r2SCAN+SOC gives a neutral gallium antisite on the hafnium site in trigonal Hf3Rh2NiGa3 (P31m, no. 157) (27 atoms per supercell, pure elements as reference) (remark: doubtful: it includes the strain energy of another functional's geometry) an E_f of 1.60 eV.

HSE06 predicts that the (100) surface of BaZrN2 (P4/nmm) (4.1 Å film) has a calculated electronic band gap of 2.01 eV. In experiments on bulk BaZrN2 (P4/nmm), the band gap is 1.97 eV (polycrystal, optical absorption edge).

HISS predicts that a platinum dopant on a germanium site in cubic Mn3Ge (Pm-3m, no. 221) (site fraction 1/8) has a D(E) averaged from about 0.4 eV below to about 0.4 eV above E_F of 0.427 states/eV per atom, a DOS spin polarization near E_F of -30.65 %, a total magnetic moment per cell of 84.09 μB and a maximum local spin moment of 3.666 μB.

r2SCAN+rVV10 gives the orthorhombic MnCoO4(1 1 0) surface (Imma, no. 74) (8.0 Å thick film) (remark: doubtful: the run may have ended in a false, metastable or unconverged electronic or spin state) a magnetization M of 0.83 μB/atom.

r2SCAN+D3(BJ) gives a sheet of SbP (P-1) (1 layer) a D(E) averaged from about 0.2 eV below to about 0.2 eV above E_F of 0.115 states/eV per atom.

r2SCAN gives a neutral tantalum-site vacancy (site 3 of 3) in triclinic Hf2Ta3Mo3C8 (P1, no. 1) (supercell size: 32 atoms) (remark: doubtful: the cells may differ in a second way, such as a distortion that only some of them made, so their differences needn't come from the stated change) a D(E) averaged from about 0.4 eV below to about 0.4 eV above E_F of 0.247 states/eV per atom.

LDA predicts that a silicon dopant on an antimony site (6-fold site) in a sheet of Bi2Sb2S3Se3 (site fraction 1/12) (remark: doubtful) has a WF of 4.55 eV.

r2SCAN predicts that the monoclinic Hf2NiGe2(0 1 0) surface (C2/m, no. 12) (3.9 Å thick film) has a ⟨d_NN⟩ of 2.546 Å, a slab thickness between the outermost nuclei of 2.692 Å and a shortest interatomic distance d_min of 2.455 Å.

SG4 predicts that monoclinic titanium disilicide (P21/m, no. 11) has a D(E) averaged from about 0.4 eV below to about 0.4 eV above E_F of 0.285 states/eV per atom.

HSE06 gives the rhombohedral In3Se(11-20) surface (R-3m, no. 166) (7.8 Å thick film) a WF of 3.93 eV.

HSE06 predicts that triclinic V9Te8 (P1, no. 1) (remark: doubtful: the cells may differ in a second way, such as a distortion that only some of them made, so their differences needn't come from the stated change) has a D(E) averaged from about 0.4 eV below to about 0.4 eV above E_F of 0.421 states/eV per atom.

PBEsol gives a neutral hydrogen interstitial in rhombohedral BaLa2Pt (R-3m, no. 166) (28 atoms per supercell, pure elements as reference) an E_f of -0.80 eV.

HISS predicts that the (010) surface of CaZrO3 (Cmcm) (5.2 Å film) has an electron affinity χ of 1.15 eV.

r2SCAN predicts that a neutral molybdenum-site vacancy in cubic TaMoFe4 (F-43m, no. 216) (supercell size: 24 atoms) has a D(E) averaged from about 0.4 eV below to about 0.4 eV above E_F of 0.740 states/eV per atom, a DOS spin polarization near E_F of 14.43 %, a total magnetic moment per cell of 36.63 μB and a maximum local spin moment of 2.588 μB.

r2SCAN predicts that monoclinic YRuCu (C2/m, no. 12) has a length of lattice vector a of 9.294 Å, a unit-cell edge length b of 5.148 Å and a lattice constant c of 5.081 Å.

r2SCAN predicts that the orthorhombic W2B3(1 0 0) surface (Imm2, no. 44) (7.6 Å thick film) has a D(E) averaged from about 0.2 eV below to about 0.2 eV above E_F of 0.309 states/eV per atom.

HISS predicts that monoclinic PtNi3Si4 (P21/m, no. 11) has a D(E) averaged from about 0.4 eV below to about 0.4 eV above E_F of 0.186 states/eV per atom.

rev-vdW-DF2 gives trigonal Ta5CdS12 (P31m, no. 157) (intermediate defect pair) a D(E) averaged from about 0.4 eV below to about 0.4 eV above E_F of 0.357 states/eV per atom.

HSE06 predicts that a neutral carbon self-interstitial in orthorhombic Nb4Cr4CN3 (Amm2, no. 38) (supercell size: 24 atoms) has a D(E) averaged from about 0.4 eV below to about 0.4 eV above E_F of 0.278 states/eV per atom.

rev-vdW-DF2 gives monoclinic BaSrAg2Au2Sn2Se8 (P2, no. 3) (remark: doubtful: it includes the strain energy of another functional's geometry) a mixing energy relative to BaAgAuSnSe4 and SrAgAuSnSe4 in the C2 structure of -0.392 meV per atom.

r2SCAN gives the tetragonal Hf2Sn(1 0 0) surface (I4/mcm, no. 140) (13.6 Å thick film) a WF of 3.40 eV.

rMS-RPBEl predicts that the (001) surface of WVO4 (P-421m) (11.1 Å film) has a D(E) averaged from about 0.2 eV below to about 0.2 eV above E_F of 0.149 states/eV per atom, a DOS spin polarization near E_F of 28.90 % and a maximum local spin moment of 1.907 μB.

LDA predicts that an iodine dopant on a tellurium site (site 6 of 7) in trigonal Mo3VSeTe7 (P3m1, no. 156) (site fraction 1/21) (remark: doubtful: the moment doesn't fit the electron count, so bands are partly filled on this k-mesh) has a total magnetic moment per cell of 1.566 μB and a maximum local spin moment of 0.587 μB.

PBEsol gives BaMgCu (P-62m) a formation energy per atom of -0.01 eV atom⁻¹.

HSE06 gives a scandium dopant on an indium site in rock-salt indium monoselenide (x_Sc = 12.5%) (remark: doubtful: the k-mesh, or the interpolation on it, may be too coarse) a D(E) averaged from about 0.4 eV below to about 0.4 eV above E_F of 0.344 states/eV per atom.

r2SCAN gives the trigonal HgSbP(11-20) surface (P3m1, no. 156) (3.8 Å thick film) a γ_surf of 0.20 J/m^2.

HSE06 gives a fluorine dopant on an oxygen site (next to 1 Nb and 2 Ru) in tetragonal RuNbO4 (P-421m, no. 113) (site fraction 1/16) (remark: doubtful: the cell isn't fully relaxed) a D(E) averaged from about 0.4 eV below to about 0.4 eV above E_F of 0.206 states/eV per atom.

HSE06+D3(BJ) gives an iodine dopant on a bromine site in monoclinic WCl3Br (C2/m, no. 12) (site fraction 1/6) (remark: doubtful) a calculated largest energy gap near the Fermi level of 1.075 eV.

r2SCAN+D3(BJ)-ATM+SOC predicts that Sc6IrAs2 (P-62m) (remark: doubtful: it includes the strain energy of another functional's geometry) has a formation energy per atom of -1.04 eV atom⁻¹.

PET-OMat-S (machine-learned potential) predicts that the monoclinic MgCdZn2Se4(0 1 0) surface (Cm, no. 8) (4.1 Å thick film) has a γ_surf of 0.25 J/m^2.

r2SCAN gives the tetragonal YCu2Si2(1 0 0) surface (I4/mmm, no. 139) (5.9 Å thick film) a WF of 4.23 eV.

LDA predicts that a neutral hafnium-site vacancy (site 3 of 3) in monoclinic ScHf5N6 (C2/m, no. 12) (36 atoms per supercell, pure elements as reference) (remark: doubtful: it includes the strain energy of another functional's geometry) has an E_f of 3.20 eV.